Calculations on SiC (R-3m) with GFN1-xTB (tight binding) yield a theoretical band gap of 0.95 eV. Experimentally, SiC (phase not stated) has a band gap of 3.2 eV.

With HSE06@PBE, we obtain for SnZrN2 (Ima2) a theoretical band gap of 2.14 eV.

With PBEsol+U, we obtain for BaPbTi2O6 (P4/mmm) a theoretical band gap of 2.38 eV.

With rSCAN, we obtain for O2-lithium cobaltate (P63mc) ((0001) in-plane biaxial strain of -2.25%) a theoretical band gap of 1.96 eV.

Calculations on Li3LaBi2 (P-3m1) (+2% (0001) biaxial strain, out-of-plane dimension fixed) with revPBE yield a theoretical band gap of 0.18 eV.

Calculations on CuPt-ordered Ga2PAs (uniaxial [0001] strain of +2.4%) with DFT (PBE) yield a theoretical band gap of 0.52 eV. When unstrained Ga2PAs (alloy, F-43m) is measured, the band gap is 2.0 eV (300 K).

Calculations on Si2CN4 (Aea2) (+3.6% (001) biaxial strain, out-of-plane dimension fixed) with DFT (PBE) yield a theoretical band gap of 4.10 eV.

With DFT-LDA, we obtain for niobium arsenide (I41md) (+2% (001) biaxial strain, out-of-plane dimension fixed) a theoretical band gap of 0.00 eV. When unstrained NbAs (I41md) is measured, the band gap is 0 eV (metallic, no gap).

With DFT (PBEsol), we obtain for NbWGe2Si2 (Cm) (+2% (001) biaxial strain, out-of-plane dimension fixed) a theoretical band gap of 0.00 eV.

Calculations on SiCO4 (Cmmm) (at 4 GPa) with HSE06@PBE yield a theoretical band gap of 4.28 eV.

Calculations on ZrMoO5 (Pm) (+2% biaxial strain in the (010) plane) with GW (G0W0@PBE) yield a theoretical band gap of 2.25 eV.

With DFT (PBE), we obtain for tetragonal strontium hafnate (-2.4% (001) biaxial strain, out-of-plane dimension fixed) a theoretical band gap of 4.21 eV. In experiments on unstrained SrHfO3 (cubic perovskite, Pm-3m), the band gap is 6.1 eV.